Computed values

We ran HSE06 on Sc3SnO (Pm-3m) (on the lattice of La3SnO) and found that its theoretical bandgap energy is 0.0 eV. When Dy4Pt4BiSb3 (P-43m) is calculated with PBEsol, the volume is 24 Å^3/atom. When CNH6F (R3m) (+1% biaxial strain in the (0001) plane) is calculated with PBEsol+D3(BJ), the volume is 8 Å^3/atom. We ran PET-OMAD-S (machine-learned potential) on Cu$_3$AsS$_4$ (I$\bar{4}$2m, tetragonal) (remark: without LO-TO splitting) and found that its highest Γ-point phonon frequency is 324 cm⁻¹. We ran LDA on CdZn$_3$SeTe$_3$ (R3m, rhombohedral) and found that its hole effective mass (harmonic mean over directions) is 0.147 m_e. When TiIrRhPb (I$\bar{4}$m2, tetragonal) is calculated with LDA, the DOS within ~0.2 eV of E$_F$ is 0.476 states/eV per atom and the mean Fermi velocity ⟨v$_F$⟩ is 2.652 10⁵ m/s. We ran r²SCAN+rVV10 on NbPt$_2$S$_6$ (C2/m, monoclinic) and found that its average distance from the Nb site to its 6 nearest neighbors is 2.485 Å. We ran PBEsol on SnSi2Ge2 (Cm) (remark: doubtful: the gap is so narrow that the bands may be inverted) and found that its electron band mass is 0.22 m_e. When TaZn2Al (P4/mmm) is calculated with HSE06, the theoretical bandgap energy is 0.0 eV. When Ta$_3$Nb$_3$Ir$_2$ (Pmm2, orthorhombic) is calculated with LAK, the DOS within ~0.2 eV of E$_F$ is 0.381 states/eV per atom. When HfTaTiSi6 (P2) is calculated with PBEsol, the room-temperature resistivity is 13 μΩ-cm. When YAg2In (Fm-3m) is calculated with HSE06, the volume is 21 Å^3/atom. Experiment gives it a volume of 20.66 Å³/atom (diffraction). We ran r2SCAN on KRb3Sr4Bi2As2 (Imm2) and found that its electron band mass is 0.21 m_e. We ran PBEsol on TiCu (Pmma) and found that its DOS within ~0.2 eV of E$_F$ is 1.066 states/eV per atom, its mean Fermi velocity ⟨v$_F$⟩ is 2.836 10⁵ m/s, its spin polarisation in the vicinity of the Fermi level is 1.41 %, its VRH shear modulus G is 48.28 GPa, its isotropic Young's modulus in the Voigt–Reuss–Hill (VRH) scheme is 130.1 GPa and its largest single-site spin moment (m$_{max}$) is 0.184 μB. In the lab, TiCu (amorphous) shows a Young's modulus of 100 GPa. When CaSnS$_2$ (P4/mmm, tetragonal) ((001)-plane biaxial strain: +1.5%) is calculated with r2SCAN, the cell parameter a is 4.134 Å, the c-axis lattice parameter is 5.729 Å, the D$_{calc}$ is 3.780 g/cm³, the mean nearest-neighbour distance is 2.865 Å, the shortest center-to-vertex distance in the S coordination polyhedron is 2.865 Å and the distance from S to its farthest first-shell neighbor is 2.923 Å. When Pb$_5$Si$_3$ (Pm, monoclinic) is calculated with MACE-MPA-0 (machine-learned potential), the compression modulus is 44 GPa. When ScZrRuPt (F-43m) is calculated with LDA, the volume is 17 Å^3/atom. When Sr$_2$CaRuS$_6$ (I4/m, tetragonal) is calculated with PBEsol, the VRH shear modulus G is 20.72 GPa, the isotropic Young's modulus in the Voigt–Reuss–Hill (VRH) scheme is 56.63 GPa, the elastic stiffness constant C$_{11}$ is 113.6 GPa, the elastic stiffness constant C$_{12}$ is 82.26 GPa, the elastic stiffness constant C$_{13}$ is 29.56 GPa and the elastic stiffness constant C$_{33}$ is 130.3 GPa. We ran HSE06 on CaNi$_2$LiZn$_2$ (P$\bar{3}$m1, trigonal) and found that its theoretical bandgap energy is 0.0 eV. We ran PBEsol on tin carbide (Cm, monoclinic) and found that its D$_{calc}$ is 6.681 g/cm³, its mean nearest-neighbour distance is 1.877 Å and its avg. distance from Sn to its 2 NNs is 2.289 Å. We ran PBEsol on Ca3NAs (P63/mmc) and found that its E$_{form}$ is -1.1 eV atom⁻¹. When Al$_4$P$_3$N (Pm$\bar{3}$m, cubic) is calculated with TM, the DOS within ~0.4 eV of E$_F$ is 0.234 states/eV per atom. When TiSnTe$_4$ (P3m1, trigonal) ((0001)-plane biaxial strain: -0.75%) is calculated with r²SCAN+rVV10, the volume is 30 Å^3/atom. We ran PBEsol on BiScF$_6$ (R$\bar{3}$, rhombohedral) and found that its D$_{calc}$ is 4.016 g/cm³, its mean nearest-neighbour distance is 2.044 Å, its cell parameter a is 5.968 Å, its c-axis lattice parameter is 14.80 Å and its average distance from the Sc site to its 6 nearest neighbors is 2.013 Å.